{"compound": "triclinic SnSiF6", "space_group": "P1, no. 1", "method": "PBEsol, of the electrons alone, at long wavelengths", "optical index n": 1.604, "refractive index anisotropy (Δn)": 0.055}
{"compound": "orthorhombic GaTeCl", "space_group": "Pnnm, no. 58", "method": "r2SCAN", "volume [Å³ per atom]": 30.2, "measured": "volume 28.80 Å³/atom (diffraction)"}
{"compound": "tetragonal Na2CuTaS4", "space_group": "I-42m, no. 121", "method": "r2SCAN", "magnetization M [μ_B/atom]": 0.00}
{"compound": "AgNbO3", "space_group": "R-3", "method": "r2SCAN", "enthalpy of formation [eV/atom]": -2.08}
{"compound": "BaPtBiAs", "space_group": "Cmcm", "method": "isotropic Eliashberg theory in PBEsol", "superconducting T_c within the isotropic approximation to Eliashberg theory [K]": 1.0}
{"compound": "hexagonal yttrium orthoaluminate (YAlO3)", "space_group": "P6_3cm, no. 185", "method": "r2SCAN", "calculated bandgap energy [eV]": 4.70}
{"compound": "BaBeSiO4", "space_group": "Cm", "method": "HSE06", "calculated E_g^dir [eV]": 6.38}
{"compound": "cubic IrBeP", "space_group": "P2_13, no. 198", "method": "r2SCAN", "ρ [g/cm3]": 9.59, "energy of cohesion [eV/atom]": 5.09, "electronic density of states at the Fermi level N(E_F) [per eV per atom]": 0.60}